trigonal La<sub>2</sub>YLuO<sub>6</sub> (lanthanum yttrium lutetium oxide) (space group P3m1), P3m1 atomic arrangement with 30% mixed pairs by HSE06@PBE (remark: doubtful) => calculated electronic band gap 5.36 eV
Al (space group Fm-3m) by EAM (force field) => G<sub>VRH</sub> 25.65 GPa, VRH-averaged elastic modulus E 69.06 GPa, C<sub>11</sub> 104.6 GPa, C<sub>12</sub> 59.97 GPa, C<sub>44</sub> 28.15 GPa; vs lab value: shear modulus = 26.5 GPa (isotropic-solid value), Young's modulus = 70 GPa (bulk), C11 = 106.9 GPa (fcc, single crystal), C12 = 61.9 GPa (0 K, adiabatic), C44 = 28.5 GPa (fcc)
rhombohedral ordered MnHf<sub>0.5</sub>Ti<sub>0.5</sub>O<sub>3</sub> (space group R3) by DFT (PBEsol) => max. atomic spin moment m<sub>s</sub> 4.923 μB
monoclinic ordered Sn<sub>0.5</sub>Si<sub>2.5</sub>N<sub>4</sub> (space group Pm) by GFN1-xTB (tight binding) => hole effective mass (harmonic mean over directions) 2.170 m0, G<sub>VRH</sub> 73.44 GPa, VRH-averaged elastic modulus E 188.9 GPa, VRH Poisson's ratio 0.286, estimated Vickers hardness (empirical correlation) 11.09 GPa
high-temperature Cl<sub>8</sub>Na<sub>2</sub>Ti<sub>3</sub> by r²SCAN+rVV10 (remark: doubtful: it includes the strain energy of another functional's geometry) => E<sub>f</sub> -1.88 eV atom⁻¹
tetragonal Ti<sub>2</sub>NbN<sub>3</sub> (titanium niobium nitride) (space group I4/mmm), +0.75% (001) biaxial strain by r2SCAN meta-GGA => electronic DOS in a window of about ±0.2 eV centered on the Fermi energy 0.435 states/eV per atom, ΔE vs. the undeformed cell 2.219 meV atom⁻¹, avg. in-plane stress (+ = tension) 5.046 GPa
Pd2AuNiGe2 (space group P-6m2) by MACE-MPA-0 (machine-learned potential) => volume 15.3 A^3/atom
orthorhombic Ga<sub>2</sub>AlAs<sub>3</sub> (gallium aluminum arsenide) (space group Imm2), +2% [010] uniaxial strain by B3LYP => calculated smallest direct gap 1.868 eV
orthorhombic MnTe (manganese telluride) (space group Cmc2<sub>1</sub>) by DFT (PBEsol) => calculated electronic band gap 1.16 eV; vs lab value: MnTe (P63/mmc): band gap = 1.3 eV (roughly, an indirect gap, at liquid-helium temperature, on a bulk sample)
GeSiO4 (space group Cmmm) by DFT (PBE) => hole effective mass (harmonic mean over directions) 1.344 m0
BaLa3Ni2O8 (space group Amm2) by PBE+U => net magnetic moment μ 0.21 μB per atom
trigonal As<sub>2</sub>Ga<sub>3</sub>P (space group P3m1) by optB88-vdW => calculated electronic band gap 0.79 eV